DFT results

PET-MAD-S 1.6 (machine-learned potential) gives Cu1 Nb1 Ru1 [I4mm] a bulk modulus B of 189 GPa. N12 predicts that Al2 As1 O8 Ta1 [Cmmm] (remark: doubtful: it includes the strain energy of another functional's geometry) has an enthalpy of formation of -2.39 eV atom⁻¹. r²SCAN predicts that Hf1 O3 Pb1 [R3c] has a static dielectric constant κ of 64.6. As measured, Hf1 O3 Pb1 (Pbam) has a static permittivity of 90 (powder). rVV10 gives As4 O1 S3 [P1] (remark: doubtful: the cell and its end members may not have kept one structure) a mixing energy relative to AsS and AsO in the C2/m structure of 16.19 meV per atom. mBEEF gives La1 Zn1 [Pm-3m] (lattice parameters set to LuZn values) a near-Fermi-level density of states (DOS, window half-width ≈ 0.2 eV) of 0.829 states/eV per atom and a mean Fermi speed of 5.491 10⁵ m/s. PBEsol gives Fe1 Ga1 Mn1 Ni1 [F-43m] a lowest optical phonon frequency at Γ (imaginary shown as negative) of 212.6 cm^-1. DD-RSH-CAM gives Ga1 H1 Li1 Sb1 [P3m1] a computed direct band gap of 2.099 eV. BEEF-vdW predicts that Cu2 In6 La1 Y1 [Amm2] has an enthalpy of formation of -0.25 eV atom⁻¹. PET-OMat-S (machine-learned potential) predicts that Cu1 Mo1 Ti1 [P4/nmm] has a volume of 14.7 Å³/atom. PBEsol+SOC gives Ag1 Pd1 Sc2 [Fm-3m] a near-Fermi-level density of states (DOS, window half-width ≈ 0.2 eV) of 0.807 states/eV per atom. HISS gives Cu1 Ni4 Sc1 [F-43m] a bulk modulus B of 169 GPa. PBEsol predicts that cubic spinel Ge3N4 (uniaxially strained by -2% along [001]) has a computed E_gap of 1.93 eV. r2SCAN+rVV10 predicts that Ir2 V1 Zn1 [P4/mmm] has a near-Fermi-level density of states (DOS, window half-width ≈ 0.2 eV) of 0.722 states/eV per atom and a mean Fermi speed of 5.043 10⁵ m/s. MACE-MPA-0 (machine-learned potential) predicts that Ag2 La1 Zn1 [R-3m] has a volume of 23.0 Å³/atom. PET-MAD-S 1.6+D3(BJ) (machine-learned potential) gives ordered Hg0.75Mg0.25Se0.25Te0.75 [Pmm2] a G_VRH of 11.41 GPa, a Hill Young's modulus EH of 31.35 GPa, a ν_VRH of 0.374, a longitudinal sound speed in the polycrystalline material of 2.875 km/s, a speed of sound (shear waves, polycrystal) of 1.291 km/s and a θD from the mean sound velocity of 135.2 K. MEAM (force field) predicts that fcc Ir (uniaxially strained by -0.75% along [111]) has a total energy per atom referenced to zero strain of 1.639 meV per atom and a uniaxial normal stress (compression negative) of -4.960 GPa.